Simulation summary

Calculations on LaThCo4B4(131) surface [Cmmm] (non-spin-polarized) with r2SCAN yield a work function Φ of 3.53 eV.

With r²SCAN+U, we obtain for VSiO3 [C2/c] a G-modulus of 79 GPa and an E-modulus of 202 GPa.

With r²SCAN+U, we obtain for AgCo2O4 [R-3m] a cell volume per atom of 10.6 Å^3/atom.

Calculations on SnNbSe4 [P-1] with r²SCAN+rVV10 yield a calculated energy band gap of 0.00 eV.

In experiments on LiFeP2O7 (P21), the ordered moment is 4.6 μB (for Fe, at 1.5 K). Calculations on lithium iron(III) pyrophosphate [C2] with r²SCAN+U yield a highest magnetic moment on any atom of 4.05 Bohr magnetons, a net magnetization of 0.00 T and an energy by which FM order is favored over the best competing order of -15 meV per magnetic atom.

With AFQMC on cohesion (with the RPA's size correction), we obtain for 2H-tungsten sulfoselenide an AFQMC cohesive energy of 5.63 eV per atom and a ratio of the correlation contribution to the total cohesive energy of 66 %.

Calculations on HfTi5Cr6Ge6 [P-62m] with r2SCAN yield a magnetic moment per atom of 0.59 μ_B/atom.

Calculations on Sc4Ge2As9 [P-3m1] with r²SCAN+rVV10 yield a mass per unit volume of 5.38 g/cm3, an E_coh of 4.28 eV per atom and an electronic density of states at the Fermi level N(E_F) of 0.235 per eV per atom.

Calculations on MnFeB2 [Pmn2_1] with PBEsol yield a cell volume per atom of 7.9 Å^3/atom.

With r²SCAN+DMFT at 600 K with a fixed double counting, we obtain for Zr4VMn6Si [P-3m1] (double counting: fixed, bands: r2scan, kelvin: 600) a magnetic-ion character at the poorer band edge in DMFT, set to 0 if gapless or if a wide band determines the gap of 0.00 %.

With r²SCAN+rVV10, we obtain for GeSi2Te5 [P-3m1] a mass per unit volume of 5.46 g/cm3, a decomposition energy ΔE_d (compound minus competing phases) of 170 meV per atom, an E_coh of 3.19 eV per atom and an electronic density of states at the Fermi level N(E_F) of 0.50 per eV per atom.

Calculations on Mn2AlSi3B24 [Pmn2_1] with r2SCAN yield a magnetic moment per atom of 0.00 μ_B/atom.

With r2SCAN, we obtain for Sr3MnO4 [Pmmm] (remark: the magnetic order is undecided) a magnetic moment per atom of 0.00 μ_B/atom.

With r2SCAN, we obtain for Li15PdTe8 [P4_2/mcm] a bulk modulus K of 28 GPa.

With r²SCAN+rVV10, we obtain for Rh2GeS5 [P2/m] a calculated energy band gap of 1.03 eV.

Calculations on WFe6Si [P4/mmm] with r2SCAN yield a cell volume per atom of 11.7 Å^3/atom.